Simulation summary

Co-Cu-Ni compound CoCuNi<sub>2</sub> [P2/m, no. 10] | HSE06 (remark: doubtful: the cell isn't fully relaxed) | density of electronic states g(E) within roughly 0.4 eV on either side of the Fermi level 0.298 states/eV per atom | spin polarization near the Fermi level -23.79 % | highest Γ-point phonon frequency of the simulation cell 265.4 1/cm | max. atomic spin moment m<sub>s</sub> 2.165 μB | formation energy referenced to the R-3m phases of CoNi<sub>3</sub> and CoCu<sub>3</sub> 6.203 meV per atom
Nb-Ta-Mo compound NbTaMo<sub>4</sub> [Cmmm, no. 65] | PET-OMat-S (machine-learned potential) | lowest zone-centre optic mode frequency (negative when imaginary) 154.9 1/cm
tin nickel germanide SnNi<sub>3</sub>Ge<sub>2</sub> [P6/mmm, no. 191] | PBEsol | C<sub>33</sub> 250.6 GPa | C<sub>44</sub> 59.17 GPa | Poisson's ratio from the Hill-averaged bulk and shear moduli 0.312 | longitudinal acoustic velocity (polycrystalline average) 5.259 km/s | S-wave velocity of the polycrystalline material 2.751 km/s | Debye temperature from elastic constants 374.8 K
Sr-Ca-Rh-Sn compound SrCa<sub>3</sub>Rh<sub>4</sub>Sn<sub>4</sub> [I4mm, no. 107] | HSE06 | average volume per atom 23.9 Å³/atom
strontium gold bismuth oxide Sr<sub>2</sub>AuBiO<sub>6</sub> [C2/m, no. 12], (010) in-plane biaxial strain of -0.8% | PBEsol | calculated bandgap 1.34 eV
cesium lanthanum bismuth telluride Cs<sub>2</sub>LaBiTe<sub>4</sub> [P2/m, no. 10] | PET-OMat-S (machine-learned potential) (remark: without LO-TO splitting) | maximum zone-center phonon frequency (no LO-TO splitting) 130 1/cm
CrB-type CaSi, uniaxial strain ε = -3% along [100] | HSE06 | calculated bandgap 0.00 eV
Zn-Sn-Bi compound ZnSnBi<sub>2</sub> [I-42d, no. 122] | LDA | lowest zone-centre optic mode frequency (negative when imaginary) 29.39 1/cm
Sc2N [P-3m1] | SevenNet-l3i5 (machine-learned potential) | lowest zone-centre optic mode frequency (negative when imaginary) 156.6 1/cm
Ti<sub>3</sub>S<sub>2</sub>Se<sub>4</sub> [P-3m1, no. 164] | r2SCAN+rVV10 | enthalpy of formation -1.40 eV/atom
GeO [P2<sub>1</sub>3, no. 198] | LDA | highest Γ-point phonon frequency of the simulation cell 457.4 1/cm
Ni-Al-In compound Ni<sub>4</sub>Al<sub>3</sub>In<sub>5</sub> [P-43m, no. 215] | MS1 | calculated bandgap 0.00 eV
CuGeP<sub>2</sub> [I-42d, no. 122] | MACE-MPA-0 (machine-learned potential) | C<sub>44</sub> 40.59 GPa | Poisson's ratio from the Hill-averaged bulk and shear moduli 0.324
Ta-Co compound TaCo [Pm-3m, no. 221] | HSEsol (remark: not the ground state) | calculated bandgap 0.00 eV
Pt-Co-Zn-Ga compound PtCoZnGa [F-43m, no. 216] | MS-PBEl (remark: not the ground state) | enthalpy of formation -0.45 eV/atom
zinc mercury selenide ZnHg<sub>3</sub>Se<sub>4</sub> [R3m, no. 160] | PBEsol | lowest zone-centre optic mode frequency (negative when imaginary) 19.66 1/cm
CdNaPO<sub>4</sub> [I-4, no. 82] | WC | enthalpy of formation -1.98 eV/atom
Hf2ZrN [C2] | PET-OMat-S (machine-learned potential) | enthalpy of formation -0.99 eV/atom
titanium rhodium carbide Ti<sub>2</sub>RhC [P6<sub>3</sub>/mmc, no. 194], with the lattice vectors of V<sub>2</sub>RhC | LDA | density of electronic states g(E) within roughly 0.2 eV on either side of the Fermi level 0.451 states/eV per atom
calcium ruthenium nickel oxide CaRuNiO<sub>6</sub> [P312, no. 149], with the lattice vectors of BaRuNiO<sub>6</sub> | r2SCAN | density of electronic states g(E) within roughly 0.2 eV on either side of the Fermi level 0.379 states/eV per atom | spin polarization near the Fermi level 100 % | max. atomic spin moment m<sub>s</sub> 1.183 μB
GaCu<sub>2</sub>BSe<sub>4</sub> [I-4, no. 82] | PBEsol | lowest zone-centre optic mode frequency (negative when imaginary) 65.56 1/cm
Cu<sub>3</sub>AsTe<sub>4</sub> [I-42m, no. 121], uniaxial strain ε = -1% along [100] | HISS | density of electronic states g(E) within roughly 0.2 eV on either side of the Fermi level 0.088 states/eV per atom
Fe-Co-In compound FeCo<sub>2</sub>In<sub>4</sub> [I4/mmm, no. 139] | LDA (VWN) (remark: doubtful) | density of electronic states g(E) within roughly 0.4 eV on either side of the Fermi level 0.801 states/eV per atom | spin polarization near the Fermi level -19.91 % | max. atomic spin moment m<sub>s</sub> 1.689 μB
cubic Cu<sub>3</sub>N | PBEsol (remark: doubtful: the gap is so narrow that the bands may be crossed or inverted) | calculated bandgap 0.05 eV [experimental value: band gap = 1.75 eV]
magnesium mercury oxide MgHgO<sub>2</sub> [R-3m, no. 166] | TASK | directional harmonic mean hole mass ⟨1/m<sub>h</sub>*⟩⁻¹ 1.420 m0
SnGe<sub>2</sub>Si<sub>7</sub> [R3m, no. 160] | HSE06 | calculated E<sub>g</sub>^dir 0.852 eV | directional harmonic mean hole mass ⟨1/m<sub>h</sub>*⟩⁻¹ 0.215 m0
Hg-Ga-Al compound Hg<sub>2</sub>GaAl [C2/m, no. 12] | PBEsol (remark: doubtful) | mean Fermi speed 11.49 10⁵ m/s
WC-type TaC [P-6m2] | r2SCAN | calculated bandgap 0.00 eV
RhPt2Sn [P4/mmm] | optB88-vdW | density of electronic states g(E) within roughly 0.2 eV on either side of the Fermi level 0.664 states/eV per atom | mean Fermi speed 2.942 10⁵ m/s
PdSe2 [Pbca], -2% uniaxial strain along [100] | optB86b-vdW | strain energy 1.259 meV per atom | applied uniaxial stress (σ > 0 for tension) -1.186 GPa
SnCd3SSe3 [R3m], at 1.5 GPa | SevenNet-l3i5 (machine-learned potential) (remark: without LO-TO splitting) | maximum zone-center phonon frequency (no LO-TO splitting) 210 1/cm
LiBO2 [I-42d] | HSE06 | calculated bandgap 9.18 eV [experimental value: LiBO2 (P21/c): optical gap = 7.56 eV (vacuum-UV transmission cutoff)]